BaPbSn$_2$O$_6$ [P4/mmm, No. 123], at 10 GPa / PBEsol / theoretical smallest direct gap: 2.535 eV
Ag$_3$Ni$_3$In$_2$Sb$_2$ [Pmm2, No. 25] / LAK / density of states within about 0.2 eV of the Fermi level: 0.356 states/eV per atom
Cd$_5$Pb$_3$Te$_8$ [Cm, No. 8] / TASK / mean electron mass: 0.34 electron masses
NiCu [Pmmn, No. 59] / PBEsol / volume: 10.9 Å³ per atom
W$_3$Nb$_3$Al$_2$C$_4$ [P3m1, No. 156] / PBEsol / volume: 12.7 Å³ per atom
alpha-NaH2N [Fddd], +4.5% uniaxial strain along [001], other dimensions held / PBEsol / static permittivity: 5.5
ordered Sn$_{0.5}$Ge$_{0.5}$TiO$_4$ [Pmmm, No. 47], +1.6% uniaxial strain along [001] / PBE (remark: doubtful: it includes the strain energy of another functional's geometry) / energy relative to the unstrained cell: -3.106 meV/atom
PtS2 [P-3m1] / PBE+D3(BJ) (remark: without LO-TO splitting) / top optical phonon: 332 cm⁻¹ [measured: PtS2 (P-3m1): highest zone-centre phonon 343 cm⁻¹ (film, Raman)]
TiSi$_2$O$_6$ [C2, No. 5], +0.5% biaxial strain in the (100) plane / MACE-MPA-0 (machine-learned potential) / volume: 15.3 Å³ per atom
Hf3VC2N2 [R3m] / PET-OMAD-S (machine-learned potential) / lowest optical phonon at the zone centre (negative if imaginary): 91.21 cm⁻¹
Ge$_3$TiO$_8$ [C2/m, No. 12] / r²SCAN / mean electron mass: 1.37 electron masses
In3AlO6 [R3], -3.6% biaxial strain in the (0001) plane / PBEsol / theoretical smallest direct gap: 2.013 eV
Fe$_2$OF$_3$ [Cmcm, No. 63], +1% biaxial strain in the (001) plane / PET-OMat-S (machine-learned potential) (remark: not the ground state) / energy relative to the unstrained cell: 1.144 meV/atom / mean in-plane stress, positive in tension: 1.488 GPa
InScAsCl [R3m, No. 160], at 8 GPa / rev-vdW-DF2 / volume: 23.4 Å³ per atom
BaSn [Cmcm, No. 63] / PBEsol / volume: 38.4 Å³ per atom [measured: volume 38.53 Å³/atom (diffraction)]
CuAl$_5$ [R-3c, No. 167] / MACE-MPA-0 (machine-learned potential) / volume: 15.6 Å³ per atom
HfZrAlN3 [P3m1] / SevenNet-l3i5 (machine-learned potential) (remark: without LO-TO splitting) / top optical phonon: 694 cm⁻¹
Ge5SiN8 [F-43m] / PBE / lattice constant a: 8.225 Å / density: 6.008 g/cm³ / mean distance to the nearest neighbour: 1.899 Å / shortest distance from Ge to its first shell of neighbours: 1.897 Å / longest distance from Ge to its first shell of neighbours: 2.030 Å
Sr$_2$ScTaO$_6$ [C2/c, No. 15] / PBEsol (remark: doubtful) / hole mass (harmonic mean over directions): 1.982 m_e
MgCr2O4 [Fd-3m], on the lattice of MgTi2O4 / PBEsol / mean distance to the nearest neighbour: 2.006 Å / mean distance from the Cr site to its 6 nearest neighbours: 2.005 Å
TiS2 [Pca21] / LDA / theoretical smallest direct gap: 0.432 eV
Ti$_2$IrPdSi$_4$ [Pm, No. 6] / PBE / density of states within about 0.2 eV of the Fermi level: 0.443 states/eV per atom
SiSn [P63/mmc] / PBE (remark: doubtful: it includes the strain energy of another functional's geometry) / energy relative to the Pmma structure: 230.8 meV/atom
AgAuSc$_2$O$_4$ [P-6m2, No. 187], on the lattice of AgAuIn2O4 / HSE06 / theoretical smallest direct gap: 3.184 eV
TlIn [R-3m, No. 166] / MS2 / density of states within about 0.2 eV of the Fermi level: 0.436 states/eV per atom / mean Fermi velocity: 12.67 10⁵ m/s
GeSiN2O [P21], +0.75% biaxial strain in the (100) plane / GW (G0W0 from PBEsol) / theoretical smallest direct gap: 5.626 eV
LaVMo$_2$ [P2/m, No. 10], on the lattice of HfVMo2 / PBEsol (remark: without LO-TO splitting) / top optical phonon: 251 cm⁻¹
Mg$_2$Cd$_2$Zn$_3$Te$_7$ [R3m, No. 160] / PBE / mean electron mass: 0.09 electron masses
HfZrCN [P-6m2] / PBEsol / theoretical band gap: 0.00 eV
Ni6MgAlC2 [P4/mmm], at 5 GPa / PBE / change in volume: -2.489 %
ordered NbSe$_{0.5}$S$_{0.5}$ [P-6m2, No. 187], on the lattice of V2SeS / r²SCAN+D3(BJ)-ATM / density of states within about 0.2 eV of the Fermi level: 0.536 states/eV per atom / mean Fermi velocity: 5.665 10⁵ m/s
BeCd4Zn3Te8 [Pm], -1% biaxial strain in the (100) plane / LDA / hole mass (harmonic mean over directions): 0.226 m_e / energy relative to the unstrained cell: 1.524 meV/atom / mean in-plane stress, positive in tension: -0.851 GPa